{"compound": "2H-tungsten disulphide", "system": "+0.75% uniaxial strain along [11-20]", "method": "rev-vdW-DF2", "mean atomic volume [Å^3/atom]": 18.1, "experiment": "unstrained WS2 (P63/mmc): volume 17.68 Å³/atom (diffraction)"}
{"compound": "CsCl-type cobalt monosilicide", "space_group": "Pm3̄m", "method": "RPA@PBEsol", "remark": "doubtful: it includes the strain energy of another functional's geometry", "E − E(P213) [meV atom⁻¹]": 226.6}